DFT results

At the DFT-LDA level, Mo4CoNi (space group R-3m) (at 6 GPa) shows a near-Fermi-level density of states (DOS, window half-width ≈ 0.2 eV) of 1.256 states/eV per atom and a largest on-site spin moment of 0.001 μ_B.
At the DFT (r2SCAN) level, Li4AgCuBi2 (space group R3m) shows a near-Fermi-level density of states (DOS, window half-width ≈ 0.2 eV) of 0.022 states/eV per atom.
According to DFT (r2SCAN), W2Si3C5 (space group I-4m2) (-3% biaxial strain in the (001) plane) (remark: doubtful: the average over energy may be far from the value at the Fermi level itself, and can even change the other way) has a near-Fermi-level density of states (DOS, window half-width ≈ 0.2 eV) of 0.380 states/eV per atom.
According to DFT-LDA, Zn₆VNb (space group P4/mmm) (under biaxial strain of +3% in the (001) plane, other dimensions fixed) has a near-Fermi-level density of states (DOS, window half-width ≈ 0.2 eV) of 0.478 states/eV per atom.
According to optB88-vdW, WC-type NbN (space group P-6m2) has a near-Fermi-level density of states (DOS, window half-width ≈ 0.2 eV) of 0.115 states/eV per atom.
At the DFT (PBE) level, CdI2-type RhTe₂ shows a near-Fermi-level density of states (DOS, window half-width ≈ 0.2 eV) of 0.566 states/eV per atom and an average vF of 5.911 10⁵ m/s.
In experiments on Co (cubic close-packed (fcc), nanocrystalline, Fm-3m), the ordered moment is 1.8 μB (film, 21.6 nm, for Co, 300 K, SQUID magnetometry). At the DFT (r2SCAN) level, fcc Co shows a near-Fermi-level density of states (DOS, window half-width ≈ 0.2 eV) of 0.648 states/eV per atom, an average vF of 5.397 10⁵ m/s, a spin polarization P close to the Fermi level of -60.68 % and a largest on-site spin moment of 1.904 μ_B.
At the AM05 level, SnAs₂S₂Te₂ (space group I4̄m2) (keeping the SnSb₂S₂Te₂ lattice) shows a near-Fermi-level density of states (DOS, window half-width ≈ 0.2 eV) of 0.634 states/eV per atom.
According to DFT (PBEsol), NiFe₂Co (space group P3m1) (keeping the CoPd₂Ni lattice) has a near-Fermi-level density of states (DOS, window half-width ≈ 0.2 eV) of 1.241 states/eV per atom, an average vF of 2.108 10⁵ m/s, a spin polarization P close to the Fermi level of -72.85 % and a largest on-site spin moment of 2.693 μ_B.
According to DFT-LDA, MoSnS₄ (space group Cm) (+0.8% uniaxial deformation along [010]) has a near-Fermi-level density of states (DOS, window half-width ≈ 0.2 eV) of 0.316 states/eV per atom, a strain energy of 0.500 meV/atom and a uniaxial stress (+ tensile, − compressive) of 1.070 GPa.
According to DFT (PBE), Sn₂Fe₃La (space group P6/mmm) has a near-Fermi-level density of states (DOS, window half-width ≈ 0.2 eV) of 0.990 states/eV per atom, a spin polarization P close to the Fermi level of -19.75 % and a largest on-site spin moment of 2.335 μ_B.
At the DFT-LDA level, PtCo₄Fe₅ (space group P4/mmm) shows a near-Fermi-level density of states (DOS, window half-width ≈ 0.2 eV) of 0.865 states/eV per atom, a spin polarization P close to the Fermi level of -55.17 % and a largest on-site spin moment of 2.631 μ_B.
At the MS2 level, Li (space group Fm3̄m) (under biaxial strain of +3% in the (111) plane, other dimensions fixed) shows a near-Fermi-level density of states (DOS, window half-width ≈ 0.2 eV) of 0.481 states/eV per atom, an average vF of 8.271 10⁵ m/s, a strain energy of 4.039 meV/atom and a direction-averaged in-plane stress σip (positive for tension) of 0.969 GPa.
At the DFT (PBE) level, a sheet of HfVTe4 shows a near-Fermi-level density of states (DOS, window half-width ≈ 0.2 eV) of 0.763 states/eV per atom, a largest on-site spin moment of 0.001 μ_B and a spin polarization P close to the Fermi level of 55.48 %.
At the DFT (PBE) level, PtIr (space group R3̄m) shows a near-Fermi-level density of states (DOS, window half-width ≈ 0.2 eV) of 1.387 states/eV per atom and an average vF of 4.646 10⁵ m/s.
At the DFT (PBE) level, Na2PbSnO4 (space group P-6m2) (at 5 GPa) shows a near-Fermi-level density of states (DOS, window half-width ≈ 0.2 eV) of 0.114 states/eV per atom.
According to revPBE+D3(BJ), ZnSe₂ (space group P6₃/mmc) (remark: doubtful) has a near-Fermi-level density of states (DOS, window half-width ≈ 0.2 eV) of 0.621 states/eV per atom.
According to DFT (PBE), Ga₃Ag₃Ca₂ (space group Pm) (under biaxial strain of -3% in the (010) plane) has a near-Fermi-level density of states (DOS, window half-width ≈ 0.2 eV) of 0.466 states/eV per atom, a strain energy of 11.87 meV/atom and a direction-averaged in-plane stress σip (positive for tension) of -2.946 GPa.
According to DFT (r2SCAN), Tl₄Pt (space group Im3̄m) has a near-Fermi-level density of states (DOS, window half-width ≈ 0.2 eV) of 0.636 states/eV per atom.
Measurements on Au (Fm-3m) find a shear modulus of 27 GPa (fcc), a Young's modulus of 80 GPa (fcc, 293 K), a C11 of 186 GPa (fcc) and a C12 of 163 GPa (single crystal, 300 K). At the DFT (PBEsol) level, face-centered cubic Au shows a near-Fermi-level density of states (DOS, window half-width ≈ 0.2 eV) of 0.282 states/eV per atom, an average vF of 13.42 10⁵ m/s, a Voigt–Reuss–Hill shear modulus of 25.10 GPa, an E_Hill of 71.90 GPa, a c11 of 195.9 GPa and a c12 of 168.0 GPa.
As measured, PbCrO3 (Pm-3m) has an ordered moment of 2.2 μB (cubic perovskite, powder, for Cr, neutron diffraction). According to DFT (r2SCAN), PbCrO3 (space group Pm-3m) (remark: not the ground state) has a near-Fermi-level density of states (DOS, window half-width ≈ 0.2 eV) of 0.518 states/eV per atom, a spin polarization P close to the Fermi level of 99.91 % and a largest on-site spin moment of 2.195 μ_B.
At the PW91 level, SnIn₃Cu₂Au₂ (space group Pmm2) (under biaxial strain of +1% in the (001) plane, other dimensions fixed) shows a near-Fermi-level density of states (DOS, window half-width ≈ 0.2 eV) of 0.341 states/eV per atom.
According to WC, NiRh₂ (space group P3̄m1) has a near-Fermi-level density of states (DOS, window half-width ≈ 0.2 eV) of 1.620 states/eV per atom, an average vF of 3.430 10⁵ m/s, a spin polarization P close to the Fermi level of -11.59 % and a largest on-site spin moment of 0.359 μ_B.
At the DFT (PBE) level, Ca2SbTaO6 (space group P4/mmm) shows a near-Fermi-level density of states (DOS, window half-width ≈ 0.2 eV) of 0.148 states/eV per atom.